Relaxed structures from a DFT study of Sr on Zn's site in ZnInGaO4 (R3m); ordered model, neutral

They can include metastable forms, forms that only their symmetry keeps from distorting, and reference structures, such as a clean host or a free molecule. Many lattices were held, and may come from another functional.

A supercell with the defect (9 Ga, 9 In, 36 O, 1 Sr and 8 Zn atoms), relaxed in r2SCAN:
63
Lattice="-4.9757 -8.6182 0 -9.9514 0 0 3.3171 -3.8303 -8.603" pbc="T T T"
Zn -6.639 -9.577 -8.595
Zn -1.651 -6.697 -8.582
O -8.314 -10.544 -8.063
O -4.958 -10.532 -8.056
O -6.626 -7.644 -8.056
O -1.669 -10.234 -7.954
O -3.327 -7.664 -8.039
O 0.002 -7.661 -8.04
O -4.725 -4.943 -7.955
O 1.452 -4.906 -7.981
O -1.659 -4.784 -8.04
O -6.631 -3.828 -6.161
Ga -4.987 -10.55 -6.091
Ga -11.602 -10.49 -6.057
Ga -8.297 -10.536 -6.072
O -6.646 -9.582 -6.119
Ga -9.95 -7.66 -6.063
Ga -6.654 -7.662 -6.091
Ga -3.309 -7.655 -6.096
O -8.304 -6.722 -6.066
O -1.644 -6.695 -6.142
Ga -8.327 -4.808 -6.056
Ga -4.934 -4.802 -6.057
Ga -1.657 -4.788 -6.063
O -0.022 -3.831 -6.066
O -9.918 -9.563 -6.034
O -3.351 -9.573 -5.982
O -4.99 -6.733 -5.983
O -3.289 -3.808 -6.033
O -6.711 -7.658 -4.162
O -3.23 -7.609 -4.17
O -0.037 -1.983 -4.161
O -9.97 -7.653 -4.101
O -8.28 -4.78 -4.118
O -1.662 -4.808 -4.101
O -4.987 -4.74 -4.129
O -6.599 -1.947 -4.129
O -3.337 -1.926 -4.108
In -13.259 -9.583 -3.228
In -4.978 -6.69 -3.228
In -6.657 -9.588 -3.147
In -8.302 -6.704 -3.053
In -9.957 -3.837 -3.053
In -9.95 -9.571 -3.031
In -11.606 -6.7 -3.012
In -6.636 -3.83 -3.013
In -3.313 -3.83 -3.031
O -4.961 -8.609 -2.326
O -11.642 -8.638 -2.002
O -8.277 -8.616 -1.987
O -6.614 -5.769 -2.014
O -3.35 -5.763 -2.002
O -9.939 -5.738 -1.963
O -4.977 -2.873 -1.961
O -1.649 -2.86 -1.988
O -8.304 -2.843 -2.014
Sr -4.944 -8.598 -0.082
Zn -6.664 -5.697 -0.055
Zn -8.268 -2.919 -0.055
Zn -11.55 -8.626 -0.038
Zn -8.341 -8.623 -0.022
Zn -3.295 -5.686 -0.038
Zn -1.689 -2.91 -0.023

A supercell with the defect (25 Ga, 25 In, 100 O, 1 Sr and 24 Zn atoms), relaxed in r2SCAN:
175
Lattice="-8.2929 -4.7879 8.603 0 9.5758 8.603 -8.2929 4.7879 -8.603" pbc="T T T"
O -8.293 4.788 -6.156
Ga -9.995 3.805 -6.051
Ga -6.591 3.805 -6.052
Ga -8.293 6.753 -6.052
O -9.944 3.834 -4.12
O -6.641 3.835 -4.12
O -8.293 6.695 -4.12
In -9.953 1.909 -3.061
In -6.633 1.909 -3.061
In -11.616 4.79 -3.061
In -4.969 4.79 -3.061
In -9.956 7.665 -3.061
In -6.629 7.665 -3.061
In -13.267 1.916 -3.039
In -3.319 1.916 -3.039
In -8.293 4.788 -3.03
In -8.293 10.532 -3.039
O -11.605 2.876 -1.987
O -8.293 2.869 -1.99
O -4.98 2.876 -1.987
O -9.954 5.747 -1.99
O -6.631 5.747 -1.99
O -8.293 8.613 -1.987
Zn -9.933 0.018 -0.02
Zn -6.652 0.018 -0.02
Zn -11.608 2.874 -0.013
Zn -8.293 2.879 -0.019
Zn -4.978 2.874 -0.013
Zn -9.946 5.743 -0.019
Zn -6.639 5.743 -0.019
Zn -13.244 5.752 -0.02
Zn -3.342 5.752 -0.02
Zn -11.603 8.593 -0.02
Zn -8.293 8.616 -0.013
Zn -4.982 8.593 -0.02
O -13.278 1.91 0.549
O -3.308 1.91 0.549
O -8.293 10.544 0.548
O -9.947 1.925 0.554
O -6.638 1.925 0.554
O -11.599 4.787 0.554
O -8.293 4.788 0.554
O -4.986 4.787 0.554
O -9.945 7.652 0.554
O -6.64 7.652 0.554
Ga -11.602 -0.947 2.527
Ga -8.293 -0.947 2.503
Ga -4.983 -0.947 2.527
O -9.945 0.01 2.508
O -6.64 0.01 2.508
Ga -13.256 1.922 2.538
Ga -9.948 1.919 2.529
Ga -6.637 1.919 2.529
Ga -3.329 1.922 2.538
O -11.603 2.877 2.505
O -8.293 2.876 2.515
O -4.982 2.877 2.505
Ga -14.914 4.79 2.527
Ga -11.605 4.789 2.529
Ga -8.293 4.788 2.528
Ga -4.98 4.789 2.529
Ga -1.671 4.79 2.527
O -13.257 5.746 2.508
O -9.949 5.744 2.515
O -6.637 5.744 2.515
O -3.329 5.746 2.508
Ga -13.259 7.655 2.503
Ga -9.949 7.656 2.529
Ga -6.636 7.656 2.529
Ga -3.326 7.655 2.503
O -11.604 8.608 2.508
O -8.293 8.611 2.505
O -4.981 8.608 2.508
Ga -11.605 10.522 2.527
Ga -8.293 10.519 2.538
Ga -4.98 10.522 2.527
O -13.237 0.026 2.572
O -3.348 0.026 2.572
O -14.888 2.887 2.572
O -1.697 2.887 2.572
O -9.944 11.451 2.572
O -6.641 11.451 2.572
O -11.597 -0.966 4.485
O -4.989 -0.966 4.485
O -8.293 -0.924 4.457
O -13.253 1.924 4.501
O -9.951 1.915 4.483
O -6.634 1.915 4.483
O -3.332 1.924 4.501
O -14.927 4.803 4.485
O -11.61 4.788 4.483
O -8.293 4.788 4.482
O -4.976 4.788 4.483
O -1.658 4.803 4.485
O -13.24 7.644 4.457
O -3.346 7.644 4.457
O -9.951 7.66 4.483
O -6.634 7.66 4.483
O -11.624 10.526 4.485
O -8.293 10.515 4.501
O -4.962 10.526 4.485
In -8.293 -2.853 5.395
In -14.91 8.609 5.395
In -1.675 8.609 5.395
In -9.951 0 5.561
In -6.634 0 5.561
In -11.606 2.875 5.56
In -8.293 2.87 5.551
In -4.979 2.875 5.561
In -13.269 5.746 5.561
In -9.954 5.747 5.551
In -6.632 5.747 5.551
In -3.317 5.746 5.56
In -11.61 8.619 5.561
In -8.293 8.614 5.56
In -4.975 8.619 5.561
O -9.927 -1.937 6.598
O -6.658 -1.938 6.598
O -11.609 0.953 6.617
O -8.293 0.953 6.622
O -4.977 0.953 6.617
O -13.271 3.834 6.617
O -9.949 3.832 6.612
O -6.636 3.832 6.612
O -3.314 3.834 6.617
O -14.934 6.735 6.598
O -11.614 6.706 6.622
O -8.293 6.7 6.612
O -4.971 6.706 6.622
O -1.651 6.735 6.598
O -13.3 9.566 6.598
O -9.956 9.577 6.617
O -6.63 9.577 6.617
O -3.285 9.566 6.598
Zn -9.987 -1.846 8.568
Zn -6.598 -1.846 8.568
Zn -8.293 0.942 8.6
Zn -9.954 3.829 8.577
Zn -6.631 3.829 8.577
Zn -14.885 6.637 8.568
Zn -1.701 6.637 8.568
Zn -11.624 6.711 8.6
Zn -8.293 6.706 8.577
Zn -4.962 6.711 8.6
Zn -13.191 9.572 8.569
Zn -3.395 9.572 8.568
O -11.608 2.874 9.145
O -8.293 2.876 9.137
O -4.977 2.874 9.145
O -9.948 5.744 9.137
O -6.637 5.744 9.137
O -8.293 8.617 9.145
O -8.293 -2.578 9.244
O -9.983 0.036 9.154
O -6.602 0.036 9.154
O -13.254 5.7 9.154
O -3.332 5.7 9.154
O -14.672 8.471 9.244
O -1.914 8.471 9.245
O -11.563 8.628 9.154
O -5.022 8.628 9.154
O -8.293 0.926 11.059
Ga -8.293 2.85 11.085
O -9.957 3.827 11.114
O -6.628 3.827 11.114
Ga -9.971 5.757 11.085
Ga -6.614 5.757 11.085
O -11.637 6.719 11.059
O -8.293 6.71 11.114
O -4.948 6.719 11.059
O -8.293 2.798 13.008
O -10.016 5.783 13.008
O -6.569 5.783 13.008
O -8.293 4.788 14.872
Sr -8.293 4.788 17.128

A supercell with the defect (9 Ga, 9 In, 36 O, 1 Sr and 8 Zn atoms), relaxed in HSE06:
63
Lattice="-4.9688 -8.6062 0 -9.9376 0 0 3.3125 -3.825 -8.6122" pbc="T T T"
O -8.299 -10.528 -8.081
O -4.952 -10.518 -8.073
O -3.317 -7.652 -8.056
O 0 -7.652 -8.058
O -6.617 -7.634 -8.073
O -1.659 -4.779 -8.058
O -1.663 -10.238 -7.975
O -4.73 -4.926 -7.976
O 1.448 -4.9 -7.995
O -6.624 -3.825 -6.18
Ga -11.586 -10.476 -6.079
Ga -8.283 -10.521 -6.093
Ga -4.978 -10.534 -6.108
O -9.903 -9.551 -6.053
O -6.635 -9.569 -6.13
Ga -9.935 -7.65 -6.082
Ga -6.642 -7.651 -6.108
Ga -3.303 -7.645 -6.113
O -8.291 -6.716 -6.081
O -1.641 -6.686 -6.147
Ga -8.319 -4.804 -6.075
Ga -4.928 -4.797 -6.079
Ga -1.655 -4.78 -6.082
O -3.285 -3.802 -6.052
O -0.023 -3.824 -6.081
O -3.344 -9.559 -6.014
O -4.981 -6.724 -6.014
O -6.692 -7.644 -4.177
O -3.234 -7.605 -4.185
O -0.029 -1.974 -4.177
O -9.953 -7.645 -4.119
O -8.27 -4.775 -4.138
O -1.659 -4.798 -4.119
O -4.979 -4.741 -4.15
O -6.595 -1.941 -4.15
O -3.328 -1.922 -4.126
In -13.239 -9.569 -3.236
In -6.644 -9.574 -3.169
In -4.969 -6.681 -3.236
In -9.934 -9.559 -3.059
In -8.288 -6.695 -3.077
In -9.942 -3.83 -3.077
In -3.307 -3.825 -3.059
In -11.589 -6.691 -3.045
In -6.626 -3.826 -3.044
O -4.955 -8.598 -2.335
O -11.619 -8.623 -2.031
O -8.265 -8.604 -2.017
O -6.607 -5.756 -2.039
O -3.339 -5.751 -2.031
O -9.925 -5.73 -1.997
O -4.969 -2.869 -1.997
O -1.647 -2.856 -2.017
O -8.288 -2.844 -2.039
Zn -11.536 -8.614 -0.058
Sr -4.948 -8.594 -0.093
Zn -6.65 -5.689 -0.07
Zn -3.291 -5.682 -0.058
Zn -8.252 -2.913 -0.07
Zn -8.332 -8.612 -0.044
Zn -9.94 -5.738 -0.018
Zn -4.96 -2.863 -0.006
Zn -1.688 -2.908 -0.044

A supercell with the defect (9 Ga, 9 In, 36 O, 1 Sr and 8 Zn atoms), relaxed in PBEsol:
63
Lattice="-4.9748 -8.6167 0 -9.9497 0 0 3.3166 -3.8296 -8.5971" pbc="T T T"
Zn -1.649 -6.695 -8.594
O -8.311 -10.542 -8.077
O -4.957 -10.53 -8.069
O -3.325 -7.663 -8.054
O 0.002 -7.661 -8.054
O -6.623 -7.642 -8.069
O -1.66 -4.783 -8.054
O -1.668 -10.238 -7.968
O -4.728 -4.939 -7.969
O 1.452 -4.905 -7.994
O -1.643 -6.695 -6.157
O -6.631 -3.829 -6.174
Ga -11.599 -10.489 -6.07
Ga -8.294 -10.534 -6.085
Ga -4.984 -10.548 -6.102
O -6.644 -9.581 -6.134
Ga -9.947 -7.66 -6.075
Ga -6.651 -7.661 -6.103
Ga -3.307 -7.655 -6.109
O -8.301 -6.722 -6.078
Ga -8.326 -4.808 -6.068
Ga -4.933 -4.802 -6.07
Ga -1.657 -4.786 -6.075
O -0.022 -3.83 -6.078
O -9.915 -9.563 -6.046
O -3.349 -9.572 -5.994
O -4.988 -6.732 -5.994
O -3.288 -3.807 -6.046
O -6.707 -7.658 -4.172
O -3.23 -7.609 -4.181
O -0.036 -1.981 -4.171
O -9.968 -7.653 -4.113
O -8.279 -4.781 -4.13
O -1.661 -4.807 -4.113
O -4.985 -4.739 -4.141
O -6.597 -1.948 -4.141
O -3.335 -1.926 -4.119
In -13.256 -9.581 -3.239
In -6.654 -9.587 -3.156
In -4.976 -6.69 -3.239
In -8.3 -6.704 -3.066
In -9.955 -3.837 -3.066
In -9.947 -9.57 -3.044
In -11.603 -6.699 -3.025
In -6.635 -3.831 -3.027
In -3.311 -3.83 -3.044
O -4.959 -8.608 -2.33
O -11.638 -8.637 -2.017
O -8.275 -8.614 -2.001
O -6.613 -5.768 -2.028
O -3.349 -5.762 -2.016
O -9.936 -5.737 -1.978
O -4.975 -2.873 -1.976
O -1.648 -2.86 -2.001
O -8.301 -2.843 -2.028
Zn -11.549 -8.623 -0.055
Sr -4.947 -8.599 -0.092
Zn -6.661 -5.697 -0.072
Zn -3.293 -5.689 -0.055
Zn -8.265 -2.918 -0.072
Zn -8.34 -8.62 -0.039
Zn -9.953 -5.745 -0.01
Zn -1.687 -2.911 -0.039
